Computed values

According to DFT (PBEsol), MgCdSe2 [P-4m2, #115] (+1.5% biaxial (100) strain at constant perpendicular cell length) (remark: doubtful) has a static ε_r of 9.
At the r2SCAN meta-GGA level, strontium orthogermanate [I4/mmm, #139] shows a static ε_r of 16.
As measured, CdGa2S4 (I-4) has a static permittivity of 9.6 (along c, 300 K). At the DFT (PBEsol) level, cadmium gallium sulfide [P-42m, #111] shows a static ε_r of 10.
At the r2SCAN meta-GGA level, Cs2GeF2Cl4 [I4/mmm] (at 1 GPa) shows a static ε_r of 5.
According to DFT (PBEsol), LuGa2AlO6 [R-3] has a static ε_r of 16.
At the DFT (PBEsol) level, Rb2BaThSe4 [P2/m, #10] shows a static ε_r of 12.
Experimentally, CaGeO3 (perovskite, Pnma) has a static permittivity of 25 (approximate, decompressed high-pressure phase, infrared reflectivity). At the r2SCAN meta-GGA level, CaGeO3 perovskite [Pnma] (+1% uniaxial strain along [001], other dimensions held) shows a static ε_r of 19.
According to r2SCAN meta-GGA, YGaCO [R-3m] (-3% uniaxial strain along [1-100]) has a static ε_r of 19.
At the r²SCAN+D3(BJ)-ATM level, MgZn4S5 [I-4, #82] shows a static ε_r of 8.
At the r2SCAN meta-GGA level, Sr2TlInCl6 [R3, #146] shows a static ε_r of 14.
According to DFT (PBEsol), lithium caesium sulphate [F-43m, #216] (cell parameters taken from CsLiSeO4) has a static ε_r of 11.
According to DFT (PBEsol), Sc2S2Te [Immm, #71] (remark: doubtful) has a static ε_r of 22.
According to DFT (PBEsol), AuSiAs [R3m, #160] (remark: doubtful) has a static ε_r of 14.
Experiment gives LuTaO4 (M'-type fergusonite, P2/a, P2/c) a static permittivity of 16.2 (ceramic, 300 K, infrared reflectivity fit). At the r2SCAN meta-GGA level, lutetium orthotantalate [Cmc21, #36] shows a static ε_r of 26.
According to r2SCAN meta-GGA, Rb2AuCuSe2 [C2/m, #12] (uniaxially strained by +2% along [100]) has a static ε_r of 7.
At the DFT (PBEsol) level, Na2MgZnSTe2 [Cm, #8] shows a static ε_r of 14.
According to DFT (PBEsol), Na2BF5 [I41/amd, #141] has a static ε_r of 4.
At the DFT (PBEsol) level, potassium gallium disulfide [I4/mcm, #140] shows a static ε_r of 8.
At the DFT (PBEsol) level, half-Heusler ZrRhBi (remark: doubtful) shows a static ε_r of 25.
According to DFT (PBEsol), InAl3PAs3 [Pmm2] (-2% uniaxial strain along [010]) (remark: doubtful) has a static ε_r of 12.
At the r2SCAN meta-GGA level, LaYTa2O8 [P2] (+2.4% biaxial strain in the (001) plane) shows a static ε_r of 23.
At the DFT (PBEsol) level, K2CaI4 [C2/m, #12] shows a static ε_r of 7.
At the r2SCAN meta-GGA level, Cd2Si2P3Sb [C2] (on the lattice of Cd2Si2P3As) (remark: doubtful) shows a static ε_r of 13.
According to r2SCAN meta-GGA, KClF6 [R-3, #148] (uniaxially strained by +1.5% along [11-20]) has a static ε_r of 11.
According to r2SCAN meta-GGA, Al4ZrSiO10 [Amm2, #38] has a static ε_r of 23.
In the lab, unstrained ZnSe (zincblende, F-43m) shows a static permittivity of 9.2. According to DFT (PBEsol), zinc monoselenide [P3m1, #156] (+1% isotropic strain within the (0001) plane) (remark: doubtful) has a static ε_r of 10.
According to DFT (PBEsol), Al2GeSe [I-42d, #122] (+1% isotropic strain within the (001) plane) (remark: doubtful) has a static ε_r of 14.
In experiments on GeO2 (P42/mnm), the static permittivity is 14.5 (single crystal, in the basal plane, infrared reflectance). At the DFT (PBEsol) level, alpha-cristobalite germanium(IV) oxide shows a static ε_r of 6.
In the lab, GaP (cubic, F-43m) shows a static permittivity of 11.1. According to DFT (PBEsol), gallium monophosphide [P42/mnm, #136] (remark: doubtful) has a static ε_r of 12.
At the DFT (PBEsol) level, brownmillerite Sr2In2O5 [Ima2, #46] (+2.4% isotropic strain within the (100) plane) (remark: doubtful) shows a static ε_r of 15.
At the DFT (PBEsol) level, LuCuO2 [R-3m] shows a static ε_r of 11.
At the r2SCAN meta-GGA level, Ag3AlGa2O6 [C2/m] (+2% uniaxial strain along [001], other dimensions held) shows a static ε_r of 11.